Calculated properties

Formula & Space group & Case & Functional & Remark & net spin moment [Bohr magnetons per atom] & experiment \\
\hline
VWS2Se2 & P-3m1 & - & r2SCAN+D3(BJ)-ATM & - & 0.16 & - \\
CrFePt6 & P4/mmm & - & LDA (VWN) & - & 0.89 & - \\
MnFeCoNi & Pmmm & under 3 GPa & vdW-DF-C09 & - & 0.00 & MnFeCoNi (fcc, Fm-3m) at ambient pressure: saturation moment per atom = 0.19 μB (as-cast, not at 0 K) \\
NaTmSe2 & R-3m & - & PBEsol+SOC & - & 0.41 & - \\
RuNiSi & P4/nmm & on the lattice of PtNiSi & PBEsol & - & 0.25 & - \\
Ti4MnCu3 & P4/mmm & - & r²SCAN & - & 0.33 & - \\
Ag8Fe & I4/mmm & - & HSE12 & not the ground state & 0.42 & - \\
EuIr2Sb2 & I4/mmm & - & PBEsol+SOC & - & 1.41 & - \\
MnRh2Si & Fm-3m & - & r²SCAN & - & 1.25 & - \\
MoRhNi2 & P4/mmm & - & HSE06 & - & 0.30 & - \\
K2MnGeF6 & R-3 & (0001) plane strained biaxially by -1% & r²SCAN & - & 0.50 & - \\
CsCuCoS2 & I-4m2 & - & PBEsol & - & 0.53 & - \\
triiron tetrasulfide & R-3m & - & r2SCAN+rVV10 & - & 0.88 & Fe3S4 (Fd-3m): net moment = 0.534 μB/atom (at 5 K, from the saturation magnetisation, on a powder of microcrystals) \\
PrTiGe & P4/nmm & (100) plane strained biaxially by +1.6% & r²SCAN & doubtful & 1.31 & - \\
MnPt4Zn & P4/mmm & - & r²SCAN & not the ground state & 0.74 & - \\
RuCo6Ag3 & P3m1 & +3.6% [1-100] uniaxial strain & HSE06 & - & 1.44 & - \\
cubic perovskite BaFeO3 & - & +1.2% [001] uniaxial strain & r²SCAN & - & 0.80 & unstrained BaFeO3 (cubic perovskite, Pm-3m): saturation moment per atom = 0.7 μB (powder, in a saturating field, magnetisation) \\
CoPt2Cu3 & Pmmm & (001) plane strained biaxially by +0.5% & PBEsol & - & 0.40 & - \\
Ti3Co2Cu2 & I4/mmm & under 3 GPa & r²SCAN & doubtful: two programs disagree under PBEsol & 0.23 & - \\
dicalcium ruthenate & Cmce & under 8 GPa & MN15-L & - & 0.29 & - \\
Ni6PtPd & Fm-3m & - & AM05 & - & 0.57 & - \\
KVS2O8 & C2/m & - & r²SCAN & - & 0.17 & - \\
MoFeIr2 & Pmmm & using the CrFeIr2 cell parameters & LDA & - & 0.54 & - \\
Sr2MnWO6 & P2_1/c & (100) plane strained biaxially by +2.4% & LDA & not the ground state & 0.50 & - \\